DFT results

Q: What does DFT (LDA) give for NiAlSn (F$\bar{4}$3m, #216)?
A: The ΔH$_f$ is -0.42 eV atom⁻¹.

Q: What does DFT-r2SCAN give for Sr$_2$CdSb$_2$ (Cmc2$_1$, #36)?
A: The ΔH$_f$ is -1.03 eV atom⁻¹.

Task: estimate the DFT-PBEsol result for Ba4Rh2Au2CN (I4/mmm).
Answer: ΔH$_f$ -0.45 eV atom⁻¹

Q: What does DFT-PBEsol give for SiGe$_5$ (P2$_1$/m, #11)?
A: The ΔH$_f$ is 0.01 eV atom⁻¹.

Task: estimate the DFT (LDA) result for V2PtPdGa2 (P-6m2) (remark: not the ground state; doubtful: it includes the strain energy of another functional's geometry).
Answer: ΔH$_f$ -0.40 eV atom⁻¹

Q: What does DFT-PBEsol give for Pd$_3$Si$_4$ (C2/m, #12)?
A: The ΔH$_f$ is -0.41 eV atom⁻¹.

Q: What does rev-vdW-DF2 give for Sb2TeSe2 (C2/m)?
A: The ΔH$_f$ is -0.23 eV atom⁻¹.

Q: What does DFT (LDA) give for LaMnTiSn$_2$ (I$\bar{4}$m2, #119) (remark: doubtful: it includes the strain energy of another functional's geometry)?
A: The ΔH$_f$ is -0.29 eV atom⁻¹.

Q: What does DFT-PBEsol give for Nb$_6$MoPd (Cmmm, #65)?
A: The ΔH$_f$ is -0.12 eV atom⁻¹.

Q: What does SCAN give for Mg$_3$CdIr$_4$Rh$_4$Al$_4$ (P$\bar{4}$3m, #215) (remark: doubtful: it includes the strain energy of another functional's geometry)?
A: The ΔH$_f$ is -0.81 eV atom⁻¹.

Q: What does DFT-r2SCAN give for ZrPtNi$_3$Pd (Cm, #8) (Cm ordered phase, 42% dissimilar pairs)?
A: The ΔH$_f$ is -0.48 eV atom⁻¹.

Task: estimate the DFT-r2SCAN result for CaSnO3 (P4/mbm).
Answer: ΔH$_f$ -2.46 eV atom⁻¹

Q: What does DFT (LDA) give for MgMn2Cl6 (C2/m) (remark: not the ground state; doubtful: it includes the strain energy of another functional's geometry)?
A: The ΔH$_f$ is -1.50 eV atom⁻¹.

Q: What does N12 give for Na$_2$BeSnP$_2$ (P3m1, #156)?
A: The ΔH$_f$ is -0.28 eV atom⁻¹.

Task: estimate the DFT-PBEsol result for TiNiPt$_2$AlGa (Pmm2, #25) (Pmm2 ordered phase, 100% dissimilar pairs).
Answer: ΔH$_f$ -0.69 eV atom⁻¹

Q: What does DFT-HSE06 give for CsRbNiC$_2$ (P$\bar{6}$m2, #187)?
A: The ΔH$_f$ is 0.12 eV atom⁻¹.

Task: estimate the SevenNet-l3i5 (machine-learned potential) result for NiPd2CuSn4 (C2/m).
Answer: ΔH$_f$ -0.32 eV atom⁻¹

Task: estimate the SevenNet-l3i5 (machine-learned potential) result for rhombohedral BTO.
Answer: ΔH$_f$ -3.09 eV atom⁻¹
Measurements on BaTiO3 (P4mm) find a formation enthalpy of -1660 kJ/mol (298 K, Barin's thermochemical tables).

Task: estimate the DFT (LDA) result for Pd$_2$Cu$_3$Au$_3$ (P2/m, #10) (remark: doubtful: it includes the strain energy of another functional's geometry).
Answer: ΔH$_f$ -0.01 eV atom⁻¹

Q: What does DFT-HSE06 give for Ru4PtNi (Cm) (Cm order with 38% unlike pairs) (remark: doubtful: it includes the strain energy of another functional's geometry)?
A: The ΔH$_f$ is 0.17 eV atom⁻¹.

Q: What does DFT-PBEsol give for CrPt$_4$PdP (P4/mmm, #123)?
A: The ΔH$_f$ is -0.34 eV atom⁻¹.

Task: estimate the BEEF-vdW result for BaRhBiO$_6$ (P$\bar{3}$1m, #162) (remark: doubtful: it includes the strain energy of another functional's geometry).
Answer: ΔH$_f$ -1.32 eV atom⁻¹

Task: estimate the DFT-HSE06 result for Cs$_6$BiSbSe$_6$ (R3m, #160) (remark: doubtful: it includes the strain energy of another functional's geometry).
Answer: ΔH$_f$ -1.01 eV atom⁻¹

Task: estimate the DFT (LDA) result for Cu$_2$PbSnSeTe$_3$ (Ama2, #40) (remark: doubtful: it includes the strain energy of another functional's geometry).
Answer: ΔH$_f$ -0.07 eV atom⁻¹